Formula & Space group & System & Theory & Result & measured \\
\hline
MoSiAs & P4/nmm & - & PET-MAD-S 1.6 (machine-learned potential) & C44 126.4 GPa; polycrystalline Poisson's ratio ν (Hill average) 0.233; isotropic aggregate V$_{P}$ 6.416 km s⁻¹; S-wave velocity of the polycrystalline material 3.785 km s⁻¹; Debye temperature from elastic constants 505.1 K & - \\
AlBAs2 & P-4m2 & - & PET-OMAD-S (machine-learned potential) & C44 63.11 GPa; polycrystalline Poisson's ratio ν (Hill average) 0.259; Vickers hardness H$_{V}$ from an empirical formula 7.877 GPa; isotropic aggregate V$_{P}$ 6.096 km s⁻¹; S-wave velocity of the polycrystalline material 3.476 km s⁻¹; Debye temperature from elastic constants 438.5 K & - \\
Ta$_{3}$W$_{3}$Al$_{2}$ & R32 & - & EAM (force field) & C44 102.3 GPa; polycrystalline Poisson's ratio ν (Hill average) 0.328; isotropic aggregate V$_{P}$ 4.891 km s⁻¹; S-wave velocity of the polycrystalline material 2.474 km s⁻¹; Debye temperature from elastic constants 317.6 K & - \\
CuIr & P4/mmm & - & optB86b-vdW & C44 102.2 GPa; polarization-averaged intraband plasma energy 7.381 eV; Drude ħω_p (ab-plane component) 8.003 eV; ω$_{p}$ ∥ c 5.946 eV; ρ$_{0λ}$ averaged over transport directions 4.455 10⁻¹⁶ Ω m²; ρλ figure of merit for basal-plane transport 4.024 10⁻¹⁶ Ω m² & - \\
CsCl-type YZn & - & - & PBEsol & C44 46.75 GPa; polycrystalline Poisson's ratio ν (Hill average) 0.277; isotropic aggregate V$_{P}$ 4.360 km s⁻¹; S-wave velocity of the polycrystalline material 2.420 km s⁻¹; Debye temperature from elastic constants 287.3 K & C44 47.3 GPa (single crystal, single-crystal measurement), Debye temperature 307 K (from the elastic constants, on a single crystal) \\
Mo$_{3}$Ni & Pm$\bar{3}$m & - & PBEsol & C44 147.8 GPa; polycrystalline Poisson's ratio ν (Hill average) 0.348; isotropic aggregate V$_{P}$ 6.110 km s⁻¹; S-wave velocity of the polycrystalline material 2.950 km s⁻¹; Debye temperature from elastic constants 409.2 K & - \\
TaHfC$_{2}$ & P$\bar{3}$m1 & - & PET-OMAD-S (machine-learned potential) & C44 117.2 GPa; polycrystalline Poisson's ratio ν (Hill average) 0.254; isotropic aggregate V$_{P}$ 5.865 km s⁻¹; S-wave velocity of the polycrystalline material 3.368 km s⁻¹; Debye temperature from elastic constants 484.6 K & - \\
TaZr2C2N & P3m1 & - & PET-OMAD-S (machine-learned potential) & C44 179.9 GPa; polycrystalline Poisson's ratio ν (Hill average) 0.243; isotropic aggregate V$_{P}$ 6.884 km s⁻¹; S-wave velocity of the polycrystalline material 4.013 km s⁻¹; Debye temperature from elastic constants 581.7 K & - \\
rock-salt HfN & Fm-3m & at 12 GPa & PBEsol & C44 132.0 GPa; polycrystalline Poisson's ratio ν (Hill average) 0.266; isotropic aggregate V$_{P}$ 6.393 km s⁻¹; S-wave velocity of the polycrystalline material 3.609 km s⁻¹; Debye temperature from elastic constants 539.1 K & HfN (B1, Fm-3m) at ambient pressure: Debye temperature 421 K (calorimetric, computed per mole of metal atoms only, low-temperature specific heat); HfN (Fm-3m) at ambient pressure: C44 150 GPa (295 K, neutron scattering); HfN (cubic, Fm-3m) at ambient pressure: Poisson's ratio 0.25 \\
hcp Lu & - & - & PET-OMat-S (machine-learned potential) & C44 26.16 GPa; polycrystalline Poisson's ratio ν (Hill average) 0.233; isotropic aggregate V$_{P}$ 2.736 km s⁻¹; S-wave velocity of the polycrystalline material 1.614 km s⁻¹; Debye temperature from elastic constants 172.3 K & C44 26.79 GPa (hcp, single crystal, 300 K), Poisson's ratio 0.27, longitudinal speed of sound 2.765 km/s (293 K), transverse speed of sound 1.574 km/s (293 K), Debye temperature 183 K (calorimetric, low-temperature limit) \\
TaWMo$_{2}$ & F$\bar{4}$3m & - & PBEsol & C44 103.5 GPa; polarization-averaged intraband plasma energy 7.097 eV; ρ$_{0λ}$ averaged over transport directions 8.444 10⁻¹⁶ Ω m²; polycrystalline Poisson's ratio ν (Hill average) 0.308; isotropic aggregate V$_{P}$ 5.466 km s⁻¹; S-wave velocity of the polycrystalline material 2.877 km s⁻¹ & - \\
AgAlTe2 & I-42d & - & PET-OMAD-S (machine-learned potential) & C44 22.29 GPa; highest Gamma-point phonon wavenumber of the calculated cell 309.4 1/cm; polycrystalline Poisson's ratio ν (Hill average) 0.346; isotropic aggregate V$_{P}$ 3.582 km s⁻¹; S-wave velocity of the polycrystalline material 1.738 km s⁻¹; Debye temperature from elastic constants 187.1 K & - \\
wurtzite CdO & - & - & PET-OMAD-S (machine-learned potential) & C44 14.09 GPa; polycrystalline Poisson's ratio ν (Hill average) 0.439; isotropic aggregate V$_{P}$ 4.253 km s⁻¹; S-wave velocity of the polycrystalline material 1.406 km s⁻¹; Debye temperature from elastic constants 188.3 K & CdO (cubic, Fm-3m): Debye temperature 415 K \\
Ru$_{2}$CuAl & I$\bar{4}$m2 & - & SevenNet-l3i5 (machine-learned potential) & C44 34.91 GPa; polycrystalline Poisson's ratio ν (Hill average) 0.423; isotropic aggregate V$_{P}$ 5.309 km s⁻¹; S-wave velocity of the polycrystalline material 1.937 km s⁻¹; Debye temperature from elastic constants 274.4 K & - \\
TiWC & P3m1 & - & PET-OMat-S (machine-learned potential) & C44 87.90 GPa; polycrystalline Poisson's ratio ν (Hill average) 0.290; isotropic aggregate V$_{P}$ 5.881 km s⁻¹; S-wave velocity of the polycrystalline material 3.196 km s⁻¹; Debye temperature from elastic constants 455.4 K & - \\
CdHgSe$_{2}$ & P$\bar{4}$m2 & - & PBEsol & C44 21.89 GPa; polycrystalline Poisson's ratio ν (Hill average) 0.370; isotropic aggregate V$_{P}$ 3.234 km s⁻¹; S-wave velocity of the polycrystalline material 1.467 km s⁻¹; Debye temperature from elastic constants 161.0 K & - \\
β-Sn & - & - & PBEsol & C44 22.07 GPa & C44 22 GPa (single crystal, ultrasonic) \\
4H diamond (C) & P63/mmc & - & PET-OMAD-S (machine-learned potential) & C44 437.9 GPa; polycrystalline Poisson's ratio ν (Hill average) 0.089; Vickers hardness H$_{V}$ from an empirical formula 72.92 GPa; isotropic aggregate V$_{P}$ 17.38 km s⁻¹; S-wave velocity of the polycrystalline material 11.67 km s⁻¹; Debye temperature from elastic constants 2134 K & C (Fd-3m): Debye temperature 2250 K (compiled low-temperature limit); C (cubic, Fd-3m): longitudinal speed of sound 18.2 km/s; C (diamond, Fd-3m): Poisson's ratio 0.07 (298 K), Vickers hardness 10000 kgf/mm², or 98.067 GPa (natural), transverse speed of sound 12.3 km/s (derived from measured elastic constants) \\
hexagonal close-packed Re & - & at a pressure of 2 GPa & PET-OMAD-S (machine-learned potential) & C44 135.0 GPa; polycrystalline Poisson's ratio ν (Hill average) 0.324; isotropic aggregate V$_{P}$ 4.907 km s⁻¹; S-wave velocity of the polycrystalline material 2.506 km s⁻¹; Debye temperature from elastic constants 343.0 K & Re (P63/mmc) at ambient pressure: C44 162.5 GPa (single crystal, 298 K, adiabatic), Poisson's ratio 0.26 (polycrystal, 298 K), longitudinal speed of sound 5.3 km/s, Debye temperature 415 K (calorimetric, low-temperature specific heat); Re (hcp, P63/mmc) at ambient pressure: transverse speed of sound 2930 m/s \\
ScInN$_{2}$ & R3m & - & MACE-MPA-0+D3(BJ) (machine-learned potential) & C44 35.00 GPa; polycrystalline Poisson's ratio ν (Hill average) 0.350; isotropic aggregate V$_{P}$ 5.985 km s⁻¹; S-wave velocity of the polycrystalline material 2.875 km s⁻¹; Debye temperature from elastic constants 389.8 K & - \\
TiSiC2 & P-4m2 & - & MACE-MPA-0 (machine-learned potential) & C44 79.54 GPa; polycrystalline Poisson's ratio ν (Hill average) 0.340; isotropic aggregate V$_{P}$ 8.416 km s⁻¹; S-wave velocity of the polycrystalline material 4.143 km s⁻¹; Debye temperature from elastic constants 608.1 K & - \\
AlB2-type TaB$_{2}$ & P6/mmm & - & PET-OMAD-S (machine-learned potential) & C44 222.2 GPa; polycrystalline Poisson's ratio ν (Hill average) 0.223; isotropic aggregate V$_{P}$ 6.414 km s⁻¹; S-wave velocity of the polycrystalline material 3.829 km s⁻¹; Debye temperature from elastic constants 605.8 K & Debye temperature 545 K \\
WMoN$_{2}$ & P3m1 & - & PET-OMat-S (machine-learned potential) & C44 43.68 GPa; polycrystalline Poisson's ratio ν (Hill average) 0.390; isotropic aggregate V$_{P}$ 5.821 km s⁻¹; S-wave velocity of the polycrystalline material 2.472 km s⁻¹; Debye temperature from elastic constants 364.8 K & - \\
KZnAs & P63/mmc & - & PET-OMAD-S (machine-learned potential) & C44 14.54 GPa; polycrystalline Poisson's ratio ν (Hill average) 0.237; isotropic aggregate V$_{P}$ 4.169 km s⁻¹; S-wave velocity of the polycrystalline material 2.449 km s⁻¹; Debye temperature from elastic constants 273.4 K & - \\